dichromium triselenide in R-3 (uniaxial strain ∥ [0001]: +2.25%, transverse dimensions constant) was studied in hybrid DFT (HSE06), where its largest on-site spin moment equals 3.082 μB. In the lab, unstrained Cr2Se3 (R-3) shows an ordered moment of 2.6 μB (for Cr, 6.5 K, quoted from the magnetic structure study of Adachi et al.).
Within hybrid DFT (HSE06), the gold chromium ruthenium oxide AuCr2RuO4 in C2/m (remark: not the ground state) is found to have a largest on-site spin moment of 2.487 μB.